DFT results

Task: estimate the r2SCAN-L result for Rh2LaB2O [I4/mmm].
Answer: density of states within about 0.2 eV of the Fermi energy 0.358 states/eV per atom

Task: estimate the SevenNet-0 (machine-learned potential) result for anti-ThCr2Si2-type BiEr2O2.
Answer: heat of formation -2.73 eV per atom

Task: estimate the DFT (r2SCAN) result for Zn3BeSe4 [Pm].
Answer: shortest Zn–neighbor distance in the first coordination shell 2.418 Å and longest Zn bond length in the first coordination shell 2.483 Å

Task: estimate the DFT (PBEsol) result for InGa5As3Sb3 [P3m1] (+2.4% biaxial strain in the (0001) plane).
Answer: lowest ω_opt(Γ) (< 0 if imaginary) 30.07 cm^-1

Q: What does DFT (LDA) give for Cu4LaSrSi4 [Cmmm]?
A: The polycrystalline transverse sound velocity is 3.378 km s⁻¹ and the Debye temperature derived from elastic moduli is 440.9 K.

Q: What does hybrid DFT (HSE06) give for KCa2InBr6 [R3]?
A: The theoretical lowest direct band-gap energy E_dir is 4.336 eV.

Q: What does CHGNet 0.3.0 (machine-learned potential) give for GaVO3 [R-3] (in the VAlO3 lattice) (remark: without LO-TO splitting)?
A: The top zone-centre optical mode is 667 cm^-1.

Task: estimate the DFT (r2SCAN) result for TaTlF6 [R-3m] (remark: without LO-TO splitting).
Answer: top zone-centre optical mode 687 cm^-1

Task: estimate the r2SCAN+SOC result for MnN [P-62m].
Answer: density of states within about 0.2 eV of the Fermi energy 0.652 states/eV per atom, largest local spin magnetic moment μ_spin 3.216 Bohr magnetons and maximum magnitude of the site-projected orbital moment 0.004 Bohr magnetons
As measured, MnN (θ, tetragonally distorted rocksalt, I4/mmm) has an ordered moment of 3.3 μB (for Mn, 298 K, neutron powder diffraction).

Task: estimate the DFT (r2SCAN) result for VCoO3 [R-3].
Answer: heat of formation -2.02 eV per atom

Task: estimate the DFT (PBEsol) result for Pd4Ru2Sc3Zr3 [I4/mmm].
Answer: V/N 17.3 Å^3/atom

Task: estimate the HISS result for Heusler AlIr2Mn [Fm-3m].
Answer: density of states within about 0.2 eV of the Fermi energy 0.239 states/eV per atom, DOS spin polarization near EF 36.67 % and largest local spin magnetic moment μ_spin 4.205 Bohr magnetons

Q: What does DFT (PBEsol) give for antifluorite Mg2Si (-2% (111) biaxial strain) (remark: without LO-TO splitting)?
A: The top zone-centre optical mode is 308 cm^-1.
Experimentally, unstrained Mg2Si (Fm-3m) has a highest zone-centre phonon of 266.9 cm⁻¹ (300 K, infrared-active TO mode).

Q: What does WC give for CdNbPt2 [P4/mmm]?
A: The theoretical band gap Eg is 0.00 eV.

Q: What does MACE-MPA-0 (machine-learned potential) give for Pb2Sn2S3Se [R-3m] (-4.5% uniaxial strain along [0001], other dimensions held)?
A: The lowest ω_opt(Γ) (< 0 if imaginary) is 40.25 cm^-1.

Task: estimate the CAM-B3LYP result for Ba2OTe [P4/nmm] (+3% shear strain between [001] and [100]).
Answer: theoretical band gap Eg 5.39 eV
Experiment gives unstrained Ba2OTe (P4/nmm) an optical gap of 3.0 eV (approximate value).

Q: What does r2SCAN+SOC give for Ta4PdPt5 [Amm2]?
A: The V/N is 15.9 Å^3/atom.

Q: What does hybrid DFT (HSE06) give for Mo3Nb2Hf [Cmmm]?
A: The V/N is 17.0 Å^3/atom.

Task: estimate the PBEsol+D3 result for Sr2Sb2O2S3 [C2/m] (+1.2% (001) biaxial strain).
Answer: V/N 21.2 Å^3/atom

Q: What does rVV10 give for SiSeH2 [Cm]?
A: The volumetric mass density is 2.274 g/cm³, the mean nearest-neighbour distance is 1.627 Å, the cell length a is 6.178 Å, the cell length b is 3.567 Å, the β angle of the conventional unit cell is 108.1 ° and the mean distance between the selenium site and the 3 closest atoms is 2.504 Å.

Q: What does DFT (r2SCAN) give for Sc3YS8 [P1]?
A: The lowest ω_opt(Γ) (< 0 if imaginary) is 93.82 cm^-1, the mean electronic dielectric constant ε∞ is 7.547 and the orientationally averaged refractive index in the long-wavelength limit is 2.747.

Task: estimate the DFT (r2SCAN) result for In4Cd3ZnMg4 [P-43m].
Answer: density of states within about 0.4 eV of the Fermi energy 0.348 states/eV per atom

Task: estimate the rVV10 result for GeBi4Te7 [P-3m1] (-2% (0001) biaxial strain).
Answer: V/N 34.1 Å^3/atom

Task: estimate the r2SCAN+SOC result for BeSrBaAs2 [Cm].
Answer: theoretical band gap Eg 0.00 eV